First-principles data

crystal	symmetry	method	computed band gap [eV]	observed
rock-salt MnTe	Fm$\bar{3}$m, no. 225	DFT-r2SCAN	0.60	MnTe (NiAs type, P63/mmc): optical gap = 1.3 eV (bulk, p-d transition)
V3W3Si2	Pmm2	r²SCAN+rVV10	0.00	-
RbKS	Pnma, no. 62	DFT-HSE06	3.30	-
MgHfO3	R3c	DFT-HSE06	6.92	-
TaMoB2	Amm2	DFT-r2SCAN	0.00	-
Ge2SeS	R3m	DFT-HSE06	0.67	Ge2SeS (alloy, Pnma): band gap = 1.28 eV (optical absorption)
MgNi$_2$P	Pnma, no. 62	DFT-r2SCAN	0.00	-
Cu2InGaTe4	I-4	DFT-HSE06	1.22	Cu2InGaTe4 (alloy, I-42d): band gap = 1.27 eV (film, optical absorption)
Mn$_2$FeSn$_3$	Cmmm, no. 65	DFT-r2SCAN	0.00	-
Co2Al	P-3m1	DFT-r2SCAN	0.00	-
Y$_2$Cl$_3$	C2/m, no. 12	DFT-HSE06	1.22	optical gap = 1.14 eV (at room temperature, from optical reflectance, on a pressed powder)
Sr2BeN2	I4/mmm	DFT-r2SCAN	1.31	-